DFT results

GGA-PBEsol predicts that MgMn2Te4 (I41/amd) has a density of electronic states g(E) within roughly 0.4 eV on either side of the Fermi level of 0.614 states/eV per atom, a near-E_F spin polarization of 18.94 % and a maximum site-projected spin moment of 3.850 μB.
PET-MAD-S 1.6+D3(BJ) (machine-learned potential) gives TaSe2H (Cm) a bulk modulus K of 54 GPa.
r²SCAN gives a (010)-oriented surface of Ti-Ta-Zn compound Ti2Ta2Zn (Fmmm) (8.7-Å-thick slab) an E_vac − E_F of 4.43 eV.
rev-vdW-DF2 gives P substituting for S (site 2 of 4) in SnPtS4 (P3m1) (1 in 16) (remark: doubtful: the moment doesn't fit the electron count, so bands are partly filled on this k-mesh) a calculated gap between the highest occupied and lowest unoccupied levels of 0.000 eV.
HSE gives a neutral Pd-on-Ti antisite defect (Pd_Ti) in Ti-Pd-Ni compound TiPdNi4 (F-43m) (24-atom supercell, referenced to the pure elements) (remark: doubtful: it includes the strain energy of another functional's geometry) an E_form of 2.73 eV.
HSE06+D3 predicts that a nanosheet of InGa5Se5S (Cm) (1-layer) (remark: doubtful) has an EA of 3.48 eV.
When SrHfO3 (cubic perovskite, Pm-3m) is measured, the band gap is 6.1 eV. DD-PBE0 gives tetragonal SrHfO3 a calculated largest energy gap near the Fermi level of 6.436 eV and a calculated gap between the highest occupied and lowest unoccupied levels of 6.436 eV.
r2SCAN+SOC gives a (110)-oriented surface of yttrium aluminum carbide YAlC (Cmcm) (9.7-Å-thick slab) (remark: doubtful: it includes the strain energy of another functional's geometry) a surface energy σ of 2.16 J m-2.
v2-sregTM gives substitutional Au on the Ag site (Au_Ag) in palladium silver selenide Pd2AgSe4 (I4_1/amd) (substituted fraction x = 1/4) a density of electronic states g(E) within roughly 0.4 eV on either side of the Fermi level of 0.481 states/eV per atom.
HISS+SOC gives a nanosheet of thallium zirconium bromide Tl2ZrBr6 (R-3) (2 layers thick) a calculated E_g^dir of 4.072 eV.
When undoped Lu2Si2O7 (C2/m) is measured, the optical gap is 7.15 eV (10 K, exciton peak in synchrotron VUV luminescence excitation). HSE predicts that Ba substituting for Lu in Lu2Si2O7 (C2/m) (1 in 6) has a calculated largest energy gap near the Fermi level of 6.016 eV, a calculated gap between the highest occupied and lowest unoccupied levels of 0.146 eV, a total magnetization of the cell of 1 μB and a maximum site-projected spin moment of 0.259 μB.
r²SCAN predicts that a (010)-oriented surface of La-Co-Ga compound La3Co2Ga3 (C2/m) (6.5-Å-thick slab) has a surface energy σ of 1.33 J m-2.